First-principles data

Formula  Symmetry  System  Method  Remark  Result  measured
WReS2Te2  P3m1  -  PBE+D3(BJ)  -  V/N 20 Å³/atom  -
TaNb2N3  Cm  -0.8% biaxial strain in the (001) plane  PET-OMAD-S (machine-learned potential)  -  V/N 11 Å³/atom  -
MgS  F-43m  -  HSE06 hybrid DFT  -  calculated smallest direct gap 4.571 eV  -
CdPbS2O6  #6  +3% [001] uniaxial strain, lateral dimensions fixed  GLLB-SC  -  calculated band gap Eg 4.3 eV  -
Ge2SiN4  Pm  +1% biaxial strain in the (001) plane  SevenNet-l3i5+D3(BJ) (machine-learned potential)  -  energy relative to the unstrained structure 2.436 meV atom⁻¹; average in-plane stress (tensile positive) 3.281 GPa  -
SnSi2O6  #5  -  DFT (PBEsol)  -  shortest Si nearest-neighbour distance 1.624 Å; distance from Si to its farthest first-shell neighbor 1.638 Å  -
SnHg2NiLi4  #160  -  PET-OMat-S (machine-learned potential)  -  softest optical mode frequency at q = 0 (negative if unstable) 44.96 cm^-1  -
SnFe4Ti2C  #123  under 2.5 GPa  DFT-LDA  -  a 3.923 Å; unit cell dimension c 5.717 Å; mass per unit volume 8.489 g/cc; avg. NN distance rNN 2.386 Å; shortest Ti nearest-neighbour distance 2.343 Å; distance from Ti to its farthest first-shell neighbor 2.858 Å  -
Al3Zr4C6  #194  under 2.5 GPa  DFT (PBEsol)  -  V/N 12 Å³/atom  -
WNbAlC  P-3m1  -  DFT (PBEsol)  -  mass per unit volume 9.579 g/cc; avg. NN distance rNN 2.295 Å; a 3.046 Å; unit cell dimension c 13.62 Å; ⟨d⟩ from the W site to its 3 NNs 2.123 Å  -
BiSb  R3m  -  DFT (PBEsol)  doubtful: the gap is so narrow that the bands may be crossed or inverted  calculated band gap Eg 0.0 eV  -
CdMnCl4  -  sheet, +2% uniaxial strain in its plane, at right angles to a shortest lattice vector  DFT (PBEsol)  -  lateral strain ε_lat (in-plane) -0.607 %  -
ordered Ga0.5Al0.5N  #156  -  DFT (PBEsol)  -  ΔHf -1.0 eV per atom  -
tungsten disulfide  #194  -  DFT-LDA  -  hole effective mass (harmonic mean over directions) 0.637 m_0  WS2 (single layer, P63/mmc): hole mass 0.4 m_e (monolayer, film, 110 K, ARPES)
SnHf3O8  #21  -  DFT (PBEsol)  -  calculated band gap Eg 4.1 eV  -
Co9PtFeMn  #156  +1% equibiaxial strain in (0001)  DFT (PBE)  -  net magnetization 1.8 μB per atom  -